Within HSE06, monoclinic Al2SnGeSe3S in No. 8 is found to have a ΔHf of -0.63 eV per atom.

Within PET-MAD-S 1.6 (machine-learned potential), orthorhombic BaCa2F6 in No. 71 is found to have a ΔHf of -4.20 eV per atom.

Within r²SCAN, wurtzite silicon carbide (-0.75% biaxial strain in the (11-20) plane) (remark: without LO-TO splitting) is found to have a maximum zone-center phonon frequency (no LO-TO splitting) of 864 cm-1. In the lab, unstrained SiC (3C (zinc blende), F-43m) shows a highest zone-centre phonon of 797.5 cm⁻¹ (292 K, FTIR reflectance).

Within HSE06, Co4Ni4AsP3 in I4mm (at 10 GPa) is found to have a volume of 10.6 Å3/atom.

orthorhombic TiPt4Al in No. 65 (+3% biaxial strain in the (001) plane) was studied in PET-MAD-S 1.6 (machine-learned potential), where its volume equals 15.6 Å3/atom.

orthorhombic Cr2InB2 in No. 65 (+4.5% uniaxial strain along [010], other dimensions held) was studied in HSE06, where its D(E) averaged from about 0.2 eV below to about 0.2 eV above EF equals 0.514 states/eV per atom, its strain-induced change in total energy equals 16.05 meV atom⁻¹ and its uniaxial stress (tension positive) equals 9.882 GPa.

GaAuO3 in Cmmm was studied in LDA (remark: doubtful: it includes the strain energy of another functional's geometry), where its ΔHf equals -1.25 eV per atom.

Within HISS, tetragonal VGeP in No. 129 is found to have a computed bandgap of 0.00 eV.